With r²SCAN, we obtain for Al₃Ga₂Sb₅ [Cm] an a-axis length of 7.553 Å, a b-axis length of 4.362 Å and a length of lattice vector c of 17.95 Å. In experiments on MgO4Zn3 (alloy, P63mc), the band gap is 3.83 eV (film, optical absorption). With PBE+D3(BJ), we obtain for Sb incorporated on the Zn sublattice (Sb_Zn) in MgO₄Zn₃ [Pm3̄m] (1 out of 12) a computed largest spacing between adjacent energy levels near the Fermi level of 0.427 eV and a computed energy gap between occupied and unoccupied states of 0.000 eV. With PBEsol, we obtain for a (112̄0) slab of CdLi₂P₂Zn [R3m] (film 4.2 angstroms in thickness) an EA of 2.84 eV. Calculations on Br₆Mg₂Sn [C2/m] with PBEsol+D3 (remark: doubtful: it includes the strain energy of another functional's geometry) yield a ΔE_f of -1.49 eV per atom.